First-principles data

Compound  Space group  Case  experimental value  Theory  Remark  Result
tetragonal Al4InSb5  I-4  -  -  HISS+SOC  -  theoretical min. direct gap 2.117 eV
orthorhombic Ga2InP2Sb  Imm2  uniaxial strain ∥ [010]: -2.25%  -  DD-PBE0  -  theoretical min. direct gap 0.620 eV
monoclinic GaCdAgSe3  Cm  fixed AgCdInSe3 cell  -  HSE12  -  theoretical min. direct gap 1.020 eV
monoclinic GaAl3Fe2  C2  (001) biaxial strain, ε = +1%  -  hybrid DFT (HSE06)  -  theoretical min. direct gap 1.089 eV; energy difference ΔE with respect to the unstrained lattice 2.500 meV per atom; half-trace of the in-plane stress tensor (compression negative) 3.151 GPa
Al4P2AsSb  Amm2  +0.75% biaxial strain in the (001) plane  -  DFT (LDA)  -  theoretical min. direct gap 0.599 eV
thortveitite-type Sc2Ge2O7  -  (100) biaxial strain, ε = -1.5%  -  r2SCAN+D3(BJ)-ATM  -  theoretical min. direct gap 5.226 eV
alpha-GaAgO2  R-3m  uniaxial strain ∥ [1-100]: +1.5%  unstrained GaAgO2 (Pna21): band gap = 2.2 eV (powder)  BLYP+D3(BJ)  -  theoretical min. direct gap 1.548 eV
rhombohedral ZrSi2N4  R3m  fixed ZrGe2N4 cell  -  HSEsol  -  theoretical min. direct gap 2.871 eV
CaAl2Te4  Cccm  -  -  TASK  -  theoretical min. direct gap 2.913 eV
CsIn4Br5  I4/m  -  -  WC  -  theoretical min. direct gap 1.938 eV
rhombohedral Al5P4Sb  R3m  (0001) biaxial strain, ε = +0.5%  -  HSEsol  -  theoretical min. direct gap 1.333 eV
orthorhombic AlIn2BAs4  Amm2  at a pressure of 4 GPa  -  r2SCAN+D3(BJ)  doubtful: the gap is so narrow that the bands may be crossed or inverted  theoretical min. direct gap 0.015 eV